| formula | space group | case | method | theoretical energy band gap [eV] | experimental value |
|---|---|---|---|---|---|
| monoclinic Fe5Pt2 | C2/m, No. 12 | - | GGA-PBEsol | 0.0 | - |
| Rh2O3 | R-3c | +1.6% biaxial strain in the (0001) plane | r²SCAN | 0.8 | unstrained Rh2O3 (I, R-3c): band gap = 1.4 eV |
| Sn2SSe2Te | P3m1 | on the lattice of Mo2SSe2Te | HSE | 0.0 | - |
| tetragonal Hf3SnS8 | P-4m2, No. 115 | - | r2SCAN+rVV10 | 0.0 | - |
| monoclinic MgZnGe2O4 | Pm, No. 6 | Pm order with 50% unlike pairs | HSE06@PBE | 3.1 | - |
| rhombohedral magnesium metagermanate (MgGeO3) | R-3, No. 148 | on the lattice of MgSiO3 | revPBE+D3(BJ) | 4.9 | unstrained MgGeO3 (Pbca): optical gap = 5.68 eV (polycrystal, 295 K, diffuse reflectance) |
| α-lithium metaaluminate | R-3m, No. 166 | - | GW (G0W0@PBEsol) | 9.3 | - |
| tetragonal tungsten triselenide (WSe3) | P-421m, No. 113 | +0.8% biaxial strain in the (001) plane | HSE | 0.7 | - |
| triclinic In2Al2SbPAs2 | P1, No. 1 | - | r²SCAN | 0.6 | - |
| trigonal Ge3Br2I4 | P-3m1, No. 164 | - | HSE06@PBE | 1.8 | - |
| trigonal C5Si | P3m1, No. 156 | -0.75% biaxial strain in the (0001) plane | PBE0 | 2.7 | - |
| tetragonal lithium orthothiophosphate (Li3PS4) | I-42m, No. 121 | -1% uniaxial strain along [110] | HSE06@PBE | 4.0 | - |